Simulation summary

ferroselite (iron diselenide) was studied in DFT-PBEsol, where its bulk modulus equals 139 GPa. In the lab, FeSe2 (Pnnm) shows a bulk modulus of 114.1 GPa (marcasite type (ferroselite), single crystal, 298 K, third-order Birch-Murnaghan fit, pressure derivative fixed at 4.6, X-ray diffraction under pressure).
hexagonal tantalum nitride (No. 194) was studied in DFT-PBE, where its density equals 15.04 g/cm³, its mean distance to the nearest neighbour equals 2.219 Å, its lattice constant a equals 2.969 Å, its lattice constant c equals 5.641 Å and its mean distance from the Ta site to its 6 nearest neighbours equals 2.219 Å. When it is measured, a = 3.048, c = 4.918 Å (diffraction). When TaN (hexagonal, P-62m) is measured, the density is 14.36 g/cm³ (theoretical density).
Within PBE+D2, a 2D sheet of zirconium molybdate (biaxial strain ε$_{∥}$ = +2%) is found to have an electron affinity of 5.45 eV.
tetragonal O8 Si2 Ta1 Y1 (No. 119) was studied in DFT-r2SCAN, where its calculated smallest direct gap equals 3.907 eV.
Sr2MgReO6 (Fm-3m) was studied in DFT-PBE, where its formation energy equals -2.46 eV per atom.
Within PET-OMAD-S (machine-learned potential), trigonal magnesium germanium nitride (No. 156) is found to have a bulk modulus of 136 GPa.
β-MgPd3 (Pm-3m) was studied in DFT-PBE, where its density of states within about 0.2 eV of the Fermi level equals 0.976 states/eV per atom and its mean Fermi velocity equals 3.591 10⁵ m/s.
CsYHgSe3 (Cmcm) (+2% biaxial strain in the (001) plane) was studied in DFT (LDA), where its calculated smallest direct gap equals 1.286 eV. Measurements on unstrained CsYHgSe3 (orthorhombic, Cmcm) find a band gap of 2.54 eV (single crystal, (001) face, measured on (001) crystal face).